{"formula": "TbPO4", "sg": "I41/amd", "xc": "PBEsol", "remark": "the highest polar mode's", "νTO(Γ) [cm-1]": 1034}
{"formula": "hexagonal close-packed thulium", "xc": "revPBE", "remark": "4f moments left out", "net magnetic moment μ [μ_B/atom]": 0.0, "experimental value": "saturation moment per atom 7.14 μB"}
{"formula": "La3S4", "sg": "I-43d, #220", "xc": "MS2", "net magnetic moment μ [μ_B/atom]": 0.0}
{"formula": "Bi7O5F11", "sg": "C2", "xc": "vdW-DF3-opt2", "formation energy per atom [eV/atom]": -2.2}
{"formula": "AlOCl (aluminum oxychloride)", "sg": "Pmmn, #59", "xc": "revTPSS", "remark": "it relaxed far from the starting structure", "unit-cell edge length a [angstrom]": 3.154, "lattice parameter b [angstrom]": 3.646, "unit cell dimension c [angstrom]": 9.490, "experimental value": "a = 3.61, b = 3.62, c = 7.67 Å (diffraction, on the paper's own axes)"}
{"formula": "cotunnite (lead chloride)", "xc": "SCAN", "cell volume per atom [Å^3/atom]": 26, "experimental value": "volume 25.91 Å³/atom (diffraction)"}
{"formula": "NbRh3", "sg": "Pm-3m", "xc": "PBE0", "elastic stiffness c33 [GPa]": 479, "elastic stiffness c44 [GPa]": 203, "elastic stiffness c66 [GPa]": 203}
{"formula": "X2-yttrium orthosilicate", "case": "geometry: r2SCAN", "xc": "r²SCAN with independent particles and r²SCAN's gap", "electronic contribution to the dielectric constant": 3.35, "experimental value": "electronic permittivity 3.11 (least principal value, infrared generalized ellipsometry)"}
{"formula": "Tm2S3 (thulium(III) sulfide)", "sg": "Ia-3, #206", "xc": "PBE", "formation energy per atom [eV/atom]": -2.1}
{"formula": "ZnSO4·7H2O", "sg": "P212121, #19", "xc": "r²SCANh", "bulk modulus [GPa]": 27}
{"formula": "Ba3P3O10Cl", "sg": "Pca21", "xc": "vdW-DF2", "cell volume per atom [Å^3/atom]": 18, "experimental value": "volume 16.64 Å³/atom (293 K, diffraction)"}
{"formula": "PbCrO4 (lead chromate)", "sg": "P21/c, #14", "xc": "PBEsol", "computed smallest direct gap [eV]": 1.81, "experimental value": "band gap 2.3 eV (monazite, monoclinic P21/n, optical absorption)"}